Simulation summary

crystal; space group; case; functional; remark; highest zone-center phonon frequency [cm⁻¹]; experimental value
NbP; I4_1md, no. 109; -1% [110] uniaxial strain; WC; without LO-TO splitting; 393; unstrained NbP (I41md): highest zone-centre phonon = 391 cm⁻¹ (single crystal, Raman at room temperature)
YScN2; P4/mmm; -4.5% uniaxial strain along [100], other dimensions held; DFT (PBE); without LO-TO splitting; 527; -
Au3Ag3Sn2; Pm, no. 6; -; PET-OMat-S (machine-learned potential); without LO-TO splitting; 168; -
B2 CoAl; -; -; SevenNet-l3i5 (machine-learned potential); without LO-TO splitting; 299; -
Pd3In2PCl; R3m, no. 160; -; SevenNet-l3i5 (machine-learned potential); without LO-TO splitting; 388; -
ordered Ge0.75Si0.25; R-3m, no. 166; -; Tersoff (force field); without LO-TO splitting; 498; -
CdZnSeTe; Pmm2; -; DFT-LDA; without LO-TO splitting; 194; -
ordered GeS0.5Se0.5; -; two-dimensional structure; DFT-LDA; without LO-TO splitting; 312; -